Calculated properties

compound; symmetry; system; theory; remark; result; expt.
CaCdZn; Ima2; ε_biax = +3% in the (001) plane; PET-OMAD-S (machine-learned potential); -; "energy relative to the unstrained cell 8.310 meV/atom; mean in-plane stress, positive in tension 2.193 GPa"; -
Hf2Cr3CN4; R-3m; -; rSCAN; doubtful: it includes the strain energy of another functional's geometry; energy of formation -1.07 eV per atom; -
FeSiAs; F-43m; -; LDA; -; lowest optical phonon at the zone centre (negative if imaginary) 233.2 cm⁻¹; -
Ti2CO2; I-4m2; -; SevenNet-0+D3(BJ) (machine-learned potential); doubtful: it relaxed to a cell whose proportions differ from the given one's by over 8%; energy of formation -1.82 eV per atom; -
In3Sn; Cmmm; ε_biax = -0.75% in the (010) plane; PBE; -; "lattice constant a 7.160 Å; lattice constant b 9.127 Å; lattice constant c 3.354 Å; density 7.019 g/cm³; mean distance to the nearest neighbour 3.350 Å; shortest distance from In to its first shell of neighbours 3.350 Å"; -
stibiocolumbite (SbNbO4); -; ε_biax = +0.5% in the (001) plane; PBEsol; -; volume 13.5 Å³ per atom; unstrained SbNbO4 (Pna21): volume = 13.47 Å³/atom (diffraction)
K4CuAgP2; C2/m; ε_biax = +0.5% in the (100) plane; PBEsol; -; mean electron mass 0.38 electron masses; -
FeB-type TiSi; -; under uniaxial strain of -1.5% in the [100] direction; LDA; -; density of states within about 0.2 eV of the Fermi level 0.295 states/eV per atom; -